Calculated properties

We ran mTASK on α-tin selenide (-0.8% uniaxial strain parallel to [100]) and found that its calculated energy band gap is 1.46 eV. When unstrained SnSe (Pnma) is measured, the band gap is 0.88 eV (polycrystal, 95% dense, UV-Vis-NIR reflectance).
When CdZnSeTe (R3m) ((101̄0) biaxial strain, ε = +0.8%) is calculated with PBEsol, the energy relative to the unstrained structure is 0.746 meV/atom and the mean in-plane stress σ_∥ (positive = tensile) is 0.657 GPa.
When Al₄LaY (F4̄3m) is calculated with PET-OMAD-S (machine-learned potential) (remark: without LO-TO splitting), the maximum zone-center phonon frequency (no LO-TO splitting) is 339 cm-1.
When ScInCdSe₃ (Cmcm) (in the ScInZnSe₃ lattice) is calculated with r²SCAN (remark: without LO-TO splitting), the maximum zone-center phonon frequency (no LO-TO splitting) is 263 cm-1.
We ran r²SCAN on Ca2S3O3 (C2) and found that its effective mass of electrons is 0.65 m₀.
We ran MACE-MPA-0 (machine-learned potential) on VAg (Pmma) (remark: without LO-TO splitting) and found that its maximum zone-center phonon frequency (no LO-TO splitting) is 178 cm-1.
We ran r²SCAN on NiAs-type BaO (P63/mmc) and found that its lowest optical-branch frequency at the BZ center (negative for an imaginary mode) is 79.17 cm-1.
When Mg2ZnN2 (I4/mmm) (+2% uniaxial strain along [100]) is calculated with r²SCAN, the lattice thermal conductivity at room temperature, averaged over x, y and z is 15.06 W/mK, the κ_L (⊥ c, 300 K) is 12.58 W/mK, the c-axis lattice thermal conductivity at room temperature is 20.03 W/mK and the mean phonon thermal conductivity κ_ph at room temperature, excluding phonon-isotope scattering is 15.96 W/mK.
We ran r²SCAN on La₂Al₃Ge (P6̄m2) and found that its formation energy per atom is -0.66 eV/atom.
We ran PET-OMat-S (machine-learned potential) on Hf₂CSb (R3̄m) and found that its elastic constant C44 is 43.62 GPa, its Voigt-Reuss-Hill Poisson ratio ν_VRH is 0.352, its longitudinal wave speed c_L in a polycrystal is 4.075 km/s, its polycrystalline shear wave velocity is 1.948 km/s and its Θ_D (elastic) is 250.3 K.
When GaAl₄Sb₅ (R3m) is calculated with PET-OMAD-S+D3(BJ) (machine-learned potential), the lowest optical-branch frequency at the BZ center (negative for an imaginary mode) is 34.83 cm-1, the lattice thermal conductivity at room temperature, averaged over x, y and z is 28.78 W/mK, the κ_L (⊥ c, 300 K) is 31.14 W/mK, the c-axis lattice thermal conductivity at room temperature is 24.06 W/mK and the mean phonon thermal conductivity κ_ph at room temperature, excluding phonon-isotope scattering is 29.30 W/mK.
When Ta₃As (Pm3̄n) is calculated with MACE-MPA-0 (machine-learned potential), the bulk modulus B_0 is 294 GPa.
When Mg₂SnGeN₄ (Pmn2₁) is calculated with HSE06, the V/N is 12.7 A^3/atom.
We ran r²SCAN on ZnGa₂STe₂Se (P1) and found that its V/N is 26.8 A^3/atom.
We ran GAM on HfSc₃Ti₄P₄ (I4mm) and found that its V/N is 15.8 A^3/atom.
When Ca₂MgAl₃ (R3̄m) is calculated with AM05, the calculated energy band gap is 0.00 eV.